DFT results

| Formula | Space group | System | Method | Remark | Result | experiment |
|---|---|---|---|---|---|---|
| Li2AuBi | F-43m | - | PBEsol | - | total magnetic moment per atom 0.00 μ_B/atom | - |
| elpasolite-type AgKCs$_{2}$F$_{6}$ | - | - | r²SCAN | - | total magnetic moment per atom 0.00 μ_B/atom | - |
| GaInSe$_{2}$ | Pm, No. 6 | - | G0W0 from r2SCAN | - | smallest vertical quasi-particle gap at the G₀W₀ level with an r²SCAN reference 1.74 eV; r2SCAN-based G0W0 direct–fundamental gap difference 0.00 eV | - |
| Gd$_{3}$CNF$_{2}$ | P-3m1, No. 164 | - | r2SCAN+rVV10 | - | D$_{calc}$ 8.11 g/cc; formation energy with respect to competing phases 68 meV per atom; energy of cohesion 6.22 eV per atom | - |
| BaLiAs$_{3}$P$_{4}$ | P-1, No. 2 | - | HSE06 | - | calculated bandgap energy 2.03 eV | - |
| okayamalite (Ca$_{2}$SiB$_{2}$O$_{7}$) | - | - | evGW0 | - | calculated bandgap energy 9.44 eV | - |
| HfFe2Si2 | Pbcm | - | r²SCAN | - | D$_{calc}$ 8.75 g/cc; formation energy with respect to competing phases -24 meV per atom; energy of cohesion 5.54 eV per atom; Fermi-level density of states 0.49 per eV per atom | - |
| Fe$_{5}$NaO$_{8}$ | C2/m, No. 12 | - | r2SCAN+U | - | maximum on-site magnetic moment 3.98 μ_B; spontaneous magnetization 0.38 T; energy of the lowest non-ferromagnetic order relative to the ferromagnetic state -83 meV per magnetic atom | - |
| SnUMnO$_{6}$ | P312, No. 149 | - | r2SCAN+U | - | formation energy from the elements -2.48 eV per atom | - |
| SCl$_{8}$ | P1, No. 1 | - | rev-vdW-DF2 | - | formation energy from the elements -0.26 eV per atom | - |
| K2Na2SiO4 | P-1 | - | r²SCAN | - | D$_{calc}$ 2.65 g/cc; formation energy with respect to competing phases 12 meV per atom; energy of cohesion 4.44 eV per atom | - |
| Cr$_{3}$Fe$_{2}$O$_{8}$ | P6$_{3}$mc, No. 186 | - | r2SCAN+U | - | total magnetic moment per atom 0.00 μ_B/atom | - |
| nickel dihydride | I4$_{1}$/amd, No. 141 | - | r²SCAN | - | D$_{calc}$ 4.90 g/cc; energy of cohesion 3.03 eV per atom; Fermi-level density of states 0.368 per eV per atom | - |
| lithium metaphosphate | I-42d, No. 122 | - | HSE06 | - | calculated bandgap energy 7.87 eV | - |
| TiCrTl$_{2}$Cl$_{6}$ | P1, No. 1 | - | r²SCAN | - | formation energy from the elements -1.44 eV per atom | - |
| FeRhSb5Se | P1 | - | r2SCAN+rVV10 | - | total magnetic moment per atom 0.00 μ_B/atom | - |
| Sn$_{6}$Ir$_{7}$Dy$_{4}$ | Im-3m, No. 229 | - | r²SCAN | - | modulus of elasticity in shear 90 GPa; Young modulus 226 GPa | - |
| Fe$_{2}$Mn$_{5}$Cd$_{2}$S$_{10}$ | C2, No. 5 | - | r2SCAN+rVV10 | - | formation energy from the elements -0.86 eV per atom | - |
| matlockite-type samarium oxychloride | - | - | HSE06 | 4f levels left out | calculated bandgap energy 6.16 eV | optical gap 4.74 eV (tetragonal layered, DyOCl-type, powder, diffuse reflectance spectroscopy) |
| Fe$_{6}$Li$_{4}$O$_{11}$ | C2, No. 5 | transition: Néel | r2SCAN fit to orders | - | mean-field Néel temperature T_N from energy mapping 1660 K; Curie-Weiss temperature from energy mapping -2090 K | - |
| Tl2TiO3 | P21/m | - | PBE | - | formation energy from the elements -1.90 eV per atom | - |
| half-Heusler hafnium nickel tin | F-43m, No. 216 | - | HSE06 | - | calculated bandgap energy 0.46 eV | band gap 0.22 eV (half-Heusler, approximate, undoped) |
| ZrCrB4 | Cmmm | - | r²SCAN | - | volume per atom 9.1 Å3/atom | - |
| TlLaF6 | Pmn21 | - | r²SCAN | - | D$_{calc}$ 7.01 g/cc; formation energy with respect to competing phases 15 meV per atom; energy of cohesion 4.65 eV per atom | - |